We ran r²SCAN+rVV10 on Sr3Te2S (P-3m1) and found that its average volume per atom is 33.5 Å³/atom. When YZrSiAsS₂ (P4/nmm) is calculated with r2SCAN, the formation energy is -1.53 eV/atom. We ran r2SCAN on the Na-Pt-Al compound NaPt₂Al₄ (P3̄m1) and found that its net magnetic moment μ is 0.00 μ_B/atom. When the Fe-Ga-Bi compound Fe₄GaBi (P6̄2m) is calculated with r2SCAN, the maximum atomic magnetic moment μ_max is 2.73 Bohr magnetons, the μ_0M_s is 1.20 T and the spin polarization ratio at the Fermi energy (absolute value) is 45 %. We ran RPBE on a (001)-oriented surface of silver palladium oxide (AgPd₇O₁₂) (P2/m) and found that its non-dissociative H₂O adsorption energy with the RPBE functional is -0.09 eV. When PtZn3 (P63/mmc) is calculated with r2SCAN, the shear elastic modulus is 39 GPa and the E-modulus is 107 GPa. We ran r2SCAN on La2Pd2O7 (Fd-3m) and found that its average volume per atom is 13.2 Å³/atom. We ran r²SCAN+rVV10 on CsHf₆O₂N₇ (C2/m) and found that its average volume per atom is 16.9 Å³/atom. When silver gold scandium oxide (AgAu₃Sc₄O₈) (R3̄m) is calculated with PBEsol, the average volume per atom is 13.5 Å³/atom. When an ordered Hf₀.₅Zr₀.₅C(101̄4) slab (R3̄m) is calculated with r2SCAN, the surface energy γ is 1.78 J m-2. We ran r2SCAN on ZnSc3InGa4TiO15 (C2) and found that its density is 4.98 g/cm^3, its decomposition energy (negative if stable) is 25 meV atom⁻¹ and its cohesive energy is 5.68 eV/atom. In the lab, BN (hexagonal (h-BN), P63/mmc) shows a smallest direct gap of 6.45 eV (film, doped, 300 K, photocurrent excitation spectroscopy). When wurtzite boron nitride is calculated with HSE06, the calculated smallest direct gap is 9.96 eV. When NaPrO2 (I41/amd) is calculated with HSE06 (remark: 4f levels left out), the calculated smallest direct gap is 4.90 eV. We ran r²SCAN+U, scaled to measurement on Ca₃HfSi₂O₉ (P2₁/c) and found that its Mn²⁺ emission energy (r2SCAN+U) is 2.10 eV. We ran r2SCAN on Na₈GaAl₄HSi₆BO₂₆F (P1) and found that its average volume per atom is 13.3 Å³/atom. When CuAlSiTe₄ (Pc) is calculated with r²SCAN+rVV10, the formation energy is -0.24 eV/atom. We ran r2SCAN on titanium nitride (Ti₁₉N₂₀) (P4/mmm) and found that its formation energy is -1.86 eV/atom. When magnesium titanium oxide (Mg₂Ti₃O₈) (P4₃32) is calculated with r2SCAN, the average volume per atom is 11.5 Å³/atom. When Y2CoAl (Pnma) is calculated with r2SCAN, the average volume per atom is 22.9 Å³/atom. We ran r2SCAN on the Sr-Co-Al compound SrCo₂Al₉ (P6/mmm) (elements: metals) and found that its energy cost of the most favourable interchange of two atoms of different species is 3.66 eV. We ran r²SCAN+rVV10 on Li2TlZn4GaS8 (P-42m) and found that its net magnetic moment μ is 0.00 μ_B/atom. We ran SCAN on K2NiF4-type Sr₂VO₄ (remark: the magnetic order is undecided) and found that its net magnetic moment μ is 0.14 μ_B/atom. As measured, Ta2O5 (phase not stated) has a band gap of 4.0 eV (n-type). We ran DD-r²SCANH with spin-orbit coupling on Ta2O5 (I-4) and found that its calculated energy band gap is 5.20 eV. When V2ReN3 (P-6m2) is calculated with r2SCAN, the bulk modulus B is 374 GPa.